First-principles data

At the MS-PBEl level, the neutral point defect V_Pt (12-fold site) in CaPt3P in #12 (30-atom cell) shows a density of states within about 0.4 eV of the Fermi energy of 0.356 states/eV per atom.
At the DFT (r2SCAN) level, the point defect S_P in Ti8C3P2N3 in #164 (25% S) shows a density of states within about 0.4 eV of the Fermi energy of 0.307 states/eV per atom.
According to r²SCAN+D3(BJ), TaW3S5Se3 in P1 has a density of states within about 0.4 eV of the Fermi energy of 0.242 states/eV per atom.
According to DFT-PBEsol, SrThCl6 in #148 has a length of lattice vector a of 6.770 angstrom, a lattice parameter c of 19.29 angstrom, a calculated density of 3.463 g/cm^3, a mean NN distance of 2.699 angstrom and a separation of the closest pair of atoms of 2.673 angstrom.
According to DFT (r2SCAN), ScHfZr6 in #38 has a formation energy from the elements of -0.01 eV atom⁻¹.
According to r²SCAN-L, Ta2Ti3WRu6 in Immm (remark: doubtful: it includes the strain energy of another functional's geometry) has a formation energy from the elements of -0.45 eV atom⁻¹.
At the hybrid DFT (HSE06) level, a BeZn2Te3(100) slab in #44 (8.4 Å film) shows a calculated energy band gap of 2.84 eV.
At the hybrid DFT (HSE06) level, a Zr3Ta2AlC2(11-20) slab in #156 (7.9 Å film) shows a calculated energy band gap of 0.00 eV.
At the DFT-PBEsol level, the neutral point defect V_Se (site 1 of 4) in a sheet of Zr3TaSe8 (36-atom cell) shows a work function Φ of 5.10 eV.
At the hybrid DFT (HSE06) level, Nb substituting for Cu in CuBS2 in I-42d (1 in 10) shows a calculated largest energy gap near the Fermi level of 1.430 eV and a calculated energy gap between occupied and unoccupied states of 0.789 eV. Experiment gives undoped CuBS2 (I-42d) a band gap of 3.61 eV (powder, UV-Vis diffuse reflectance).
At the DFT (r2SCAN) level, the (10-10) surface of Mn3Sn in P63/mmc (9.3 Å film) (remark: doubtful) shows a work function Φ of 4.25 eV.
At the HSE03 level, the neutral point defect Cd_Te (next to 4 Cd and 2 Sn) in CdSn4Te5 in #139 (50-atom cell) shows a density of states within about 0.4 eV of the Fermi energy of 0.171 states/eV per atom.
According to DFT (r2SCAN), Co3Al3Si4 in #229 has a length of lattice vector a of 8.037 angstrom.
At the DFT (r2SCAN) level, the point defect N_O (6-fold site) in Na2MgIrO4 in #10 (12.5% N) shows a length of lattice vector a of 5.254 angstrom, a unit-cell parameter b of 3.144 angstrom, a lattice parameter c of 5.569 angstrom, a doped-site bond distance d_avg, averaged over the 6 nearest neighbours of 2.263 angstrom and a relative change in volume per atom of 1.573 %.
At the r²SCAN+rVV10 level, a 2D form of SiBiTe3 shows a VBM depth below vacuum of 5.56 eV.
According to DFT-PBEsol, In3AsSb2 in P1 has a density of states within about 0.4 eV of the Fermi energy of 0.380 states/eV per atom.
According to hybrid DFT (HSE06), the neutral point defect B_i in La8Si5As in #82 (28-atom cell) has a density of states within about 0.4 eV of the Fermi energy of 0.457 states/eV per atom.
At the optPBE-vdW level, the neutral point defect Al_Nb (site 2 of 5) in Nb12Al3Sn in #47 (32-atom cell) shows a density of states within about 0.4 eV of the Fermi energy of 1.051 states/eV per atom.
At the rev-vdW-DF2 level, the neutral point defect V_Ga (4-fold site) in Ca2Pd4Ga3Sb in #115 (30-atom cell) shows a density of states within about 0.4 eV of the Fermi energy of 0.483 states/eV per atom.
According to SevenNet-l3i5 (machine-learned potential), the point defect In_Ga (site 4 of 7) in ordered Ga0.875Al0.125Se0.625S0.375 in #156 (1 in 21) (remark: doubtful: it includes the strain energy of another functional's geometry) has a ΔE_sub of 0.11 eV.
According to SevenNet-0 (machine-learned potential), ordered SrMg0.5Zn0.5 in #225 has a bulk elastic modulus of 20 GPa.
At the DFT (r2SCAN) level, Ni substituting for Ga (site 2 of 2) in CdGa4O7 in C2/c (1 in 8) shows a length of lattice vector a of 12.93 angstrom, a unit-cell parameter b of 9.085 angstrom, a lattice parameter c of 5.592 angstrom, a doped-site bond distance d_avg, averaged over the 4 nearest neighbours of 1.849 angstrom and a relative change in volume per atom of -0.018 %.
According to r²SCAN+rVV10, a 2D form of MnTeMoO6 in #18 (1 layer) (remark: not the ground state) has a net magnetization of 0.56 Bohr magnetons per atom.
At the DFT (r2SCAN) level, ordered LaP0.2Sb0.8 in #139 shows a density of states within about 0.2 eV of the Fermi energy of 0.070 states/eV per atom.
At the vdW-DF2 level, the neutral point defect V_La (8-fold site) in La3YGa4 in #123 (32-atom cell, from the pure elements) (remark: doubtful: it includes the strain energy of another functional's geometry) shows a defect formation energy of 1.57 eV.
At the HISS level, a (10-10)-oriented film of YNb2B6 (about 14 Å thick ({11-20} on the underlying hexagonal axes), with Ta for the outermost Nb) shows a calculated energy band gap of 0.00 eV.
At the N12-SX level, a Zn2AlNO2(100) slab in #36 (9.5 Å film) shows a calculated minimum direct band gap of 3.644 eV.
At the r²SCAN+D3(BJ) level, a SrCu2Se2(11-20) slab in #164 (6.2 Å film) shows an EA of 2.32 eV.
According to DD-r²SCANH, Ga6AlN7 in Cm has a calculated largest energy gap near the Fermi level of 3.863 eV and a calculated energy gap between occupied and unoccupied states of 3.863 eV.
According to DFT (r2SCAN), MgAg2SiTe4 in #121 has a bulk elastic modulus of 44 GPa.
At the MVS level, the point defect N_S (site 1 of 2) in Y4SiSeS2 in #10 (25% N) shows a density of states within about 0.4 eV of the Fermi energy of 0.283 states/eV per atom.
According to rev-vdW-DF2, the point defect Bi_Te (site 4 of 4) in ordered GaTe0.5Se0.125S0.375 in #6 (1 in 8) (remark: doubtful: it includes the strain energy of another functional's geometry) has a ΔE_sub of 1.44 eV.